Crystal  Space group  Case  expt.  Method  Calculated direct gap E$_{g}$,dir [eV]
CuInC4N4  P-43m  -  -  RS-DDH  6.414
rhombohedral BaSnO$_{3}$  R$\bar{3}$  10 GPa  BaSnO3 (cubic perovskite, Pm-3m) at ambient pressure: smallest direct gap = 3.57 eV (single crystal, 300 K, STEM-EELS)  DFT (PBEsol)  3.274
bismuthinite (Bi2S3)  Pnma  -3% uniaxial strain along [001]  Bi2S3 (Pnma): smallest direct gap = 1.7 eV (electrodeposited film)  vdW-DF-cx  1.250
rhombohedral GeI$_{3}$  R$\bar{3}$  (10$\bar{1}$0) biaxial strain, ε$_{∥}$ = +3%, ε$_{⊥}$ = 0  -  GW (G₀W₀@r²SCAN)  4.178